PET-OMAD-S (machine-learned potential) gives Pt2CdZn [Pmmm] a volume of 15.4 Å³/atom. Experimentally, Pt2CdZn (P4/mmm) has a volume of 15.22 Å³/atom (diffraction).